Simulation summary

We ran DFT (LDA) on Nb2SbO7F (Cmmm) (-1.5% biaxial strain in the (001) plane) and found that its calculated smallest direct gap is 2.051 eV. When monoclinic Cd2Pb3S2Te3 (Cm) is calculated with DFT-HSE06, the calculated smallest direct gap is 1.426 eV. When orthorhombic cadmium diphosphide (Pna2_1) (+2% biaxial strain in the (100) plane, other dimensions held) is calculated with DFT-HSE06, the calculated smallest direct gap is 2.267 eV, the hole mass (harmonic mean over directions) is 0.615 m_e, the energy relative to the unstrained cell is 6.974 meV/atom and the mean in-plane stress, positive in tension is 2.530 GPa. In experiments on unstrained CdP2 (P43212), the band gap is 2.06 eV (single crystal, 300 K). When rhombohedral thallium(I) oxide (R-3m) is calculated with HSE06+D3(BJ), the calculated smallest direct gap is 1.199 eV. When MgCo2O4 (Fd-3m) is calculated with DSH, the calculated smallest direct gap is 6.083 eV. When trigonal WSSe (P3m1) (+1.5% biaxial strain in the (0001) plane, other dimensions held) is calculated with r2SCAN+D3(BJ), the calculated smallest direct gap is 0.591 eV. Experimentally, WSSe (alloy, P63/mmc) has an optical gap of 1.77 eV (1 layer, micro-photoluminescence peak). When KRhSe2 (R-3m) (+2% uniaxial strain along [0001], other dimensions held) is calculated with DFT-HSE06, the calculated smallest direct gap is 1.994 eV, the energy relative to the unstrained cell is 1.926 meV/atom and the uniaxial stress, positive in tension is 1.453 GPa. When C40 chromium disilicide (P6_222) (-2% uniaxial strain along [11-20]) is calculated with mBJ, the calculated smallest direct gap is 0.762 eV. Experiment gives unstrained CrSi2 (P6222) a smallest direct gap of 0.67 eV (optical absorption).